Computed values

| Formula | Space group | Case | Theory | Remark | Result | expt. |
|---|---|---|---|---|---|---|
| Cu1 F2 | - | free-standing 2D crystal | LDA | - | net magnetic moment 0.33 μB/atom | - |
| orthorhombic Al1 Cu1 Mn2 | Pmmm, no. 47 | - | MACE-MPA-0 (machine-learned potential) | - | lowest optical phonon at the zone centre (negative if imaginary) 142.7 cm⁻¹ | - |
| Rh2Au2CSe | P4mm | - | PBEsol | doubtful: it includes the strain energy of another functional's geometry | formation energy 0.70 eV/atom | - |
| orthorhombic perovskite CaCrO3 | - | - | r²SCAN | - | net magnetic moment 0.40 μB/atom | - |
| rhombohedral Bi1 Li1 O6 Sn1 Ti1 | R3, no. 146 | +2.25% uniaxial strain along [11-20] | r²SCAN | - | energy relative to the unstrained cell 0.578 meV/atom; uniaxial stress, positive in tension 0.838 GPa | - |
| CaC2-type BaC2 | - | - | PBE | - | lowest optical phonon at the zone centre (negative if imaginary) 148.5 cm⁻¹; mean electronic relative permittivity 3.474 | - |
| La2Mn2O7 | Fd-3m | - | vdW-DF-cx | - | hole mass (harmonic mean over directions) 2.154 m_e; largest spin moment on one atom 2.752 μB | - |
| rhombohedral Lu1 O6 Y3 | R3, no. 146 | +1.2% biaxial strain in the (0001) plane | PBE | - | lattice constant a 5.829 Å; lattice constant c 14.92 Å; density 6.100 g/cm³; mean distance to the nearest neighbour 2.237 Å; shortest distance from Y to its first shell of neighbours 2.250 Å; longest distance from Y to its first shell of neighbours 2.374 Å | - |
| hexagonal Bi1 In1 Sr1 | P63/mmc, no. 194 | - | PET-OMAD-S (machine-learned potential) | - | elastic constant C11 48.25 GPa; elastic constant C12 50.63 GPa; elastic constant C13 17.18 GPa; elastic constant C33 41.96 GPa; elastic constant C44 12.38 GPa | - |
| trigonal Mg1 N2 Sn1 | P3m1, no. 156 | +0.8% biaxial strain in the (11-20) plane | PBE | - | strain normal to the (11-20) plane -0.547 % | - |
| trigonal ordered InP0.25Sb0.75 | P3m1, no. 156 | - | LDA | - | density of states within about 0.2 eV of the Fermi level 0.060 states/eV per atom | - |
| rhombohedral Al5 Ir1 | R-3c, no. 167 | on the lattice of CoAl5 | PBEsol | - | mean distance to the nearest neighbour 2.676 Å; mean distance from the Ir site to its 12 nearest neighbours 2.717 Å | - |
| monoclinic ordered Sn0.5Ge1.5SiN4 | Pm, no. 6 | -1.5% uniaxial strain along [100], other dimensions held | PBEsol | - | computed smallest direct gap 2.226 eV | - |
| NbFeSb half-Heusler | - | - | PBEsol+U | - | computed band gap 0.53 eV | band gap = 0.41 eV (room-temperature FTIR reflectance) |
| tetragonal Ag1 In1 | P4/mmm, no. 123 | -0.5% biaxial strain in the (100) plane | PBEsol | - | density of states within about 0.2 eV of the Fermi level 0.332 states/eV per atom; mean Fermi velocity 11.93 10⁵ m/s; energy relative to the unstrained cell 0.198 meV/atom; mean in-plane stress, positive in tension -0.071 GPa | - |
| monoclinic Li2 Ni1 O4 Zr1 | C2/m, no. 12 | -2.4% uniaxial strain along [010], other dimensions held | PW91 | - | hole mass (harmonic mean over directions) 1.391 m_e; largest spin moment on one atom 1.524 μB; energy relative to the unstrained cell 5.645 meV/atom; uniaxial stress, positive in tension -7.726 GPa | - |
| orthorhombic Mo1 N6 W5 | Pmm2, no. 25 | - | PET-OMAD-S (machine-learned potential) | - | shear modulus (Hill average) 115.8 GPa; Young's modulus (Hill average) 313.2 GPa | - |
| NaReO4 | I41/amd | - | PBEsol | without LO-TO splitting | highest zone-center phonon frequency 993 cm-1 | - |
| orthorhombic ordered PbS0.5Se0.5 | Amm2, no. 38 | - | LDA | - | lowest optical phonon at the zone centre (negative if imaginary) 31.81 cm⁻¹ | - |
| trigonal Al1 As1 In2 P2 | P3m1, no. 156 | +3% biaxial strain in the (0001) plane | AM05 | - | mean electron effective mass 0.04 m_e | - |
| orthorhombic NaOH | - | -1% uniaxial strain along [100] | PBE | - | energy relative to the unstrained cell 0.240 meV/atom; uniaxial stress, positive in tension -0.744 GPa | - |
| orthorhombic Co1 Ge1 | Pnma, no. 62 | - | r²SCAN | - | volume 12.8 Å³/atom | - |
| cubic perovskite BaTiO3 | - | -0.8% uniaxial strain along [110] | RPBE | - | computed smallest direct gap 1.878 eV | unstrained BaTiO3 (Pm-3m): band gap = 3.41 eV (thermal gap from high-temperature equilibrium conductivity (above 600 C), conductivity minimum vs PO2) |
| tetragonal Na1 O3 Ti1 | P4mm, no. 99 | - | r²SCAN | - | density of states within about 0.2 eV of the Fermi level 0.580 states/eV per atom | - |
| trigonal Mn2 Ni1 S2 Se1 | P3m1, no. 156 | - | PET-OMat-S (machine-learned potential) | - | volume 15.5 Å³/atom | - |
| Zn4GeSiO8 | I-4 | +2.4% shear strain between [001] and [100] | LDA | - | energy relative to the unstrained cell 1.209 meV/atom; shear stress 1.443 GPa | - |
| HfGeO4 | P-421m | - | PBE | - | density 7.769 g/cm³; mean distance to the nearest neighbour 1.953 Å; lattice constant a 4.668 Å; lattice constant c 6.181 Å; mean distance from the Hf site to its 6 nearest neighbours 2.081 Å | - |
| BiCuSeO | P4/nmm | at 4 GPa | PET-OMat-S+D3(BJ) (machine-learned potential) | without LO-TO splitting | highest zone-center phonon frequency 450 cm-1 | - |
| tetragonal In1 Lu1 Te2 | I4/mcm, no. 140 | - | AM05 | doubtful: it includes the strain energy of another functional's geometry | formation energy -0.66 eV/atom | - |
| WMo3Te8 | P-6m2 | +2.4% biaxial strain in the (0001) plane | HSE06@PBE | doubtful: the k-points may have missed a band edge, or a crossing of bands | computed band gap 0.99 eV | - |
| B2 AuZn | - | - | revPBE | - | density of states within about 0.2 eV of the Fermi level 0.225 states/eV per atom; mean Fermi velocity 15.63 10⁵ m/s; Drude plasma energy (mean over directions) 9.659 eV; resistivity times mean free path, ρλ (mean over directions) 8.201 10⁻¹⁶ Ω m² | - |
| α-GaPO4 | P3121, no. 152 | +2% biaxial strain in the (0001) plane | PBE | - | mean electron effective mass 0.52 m_e | - |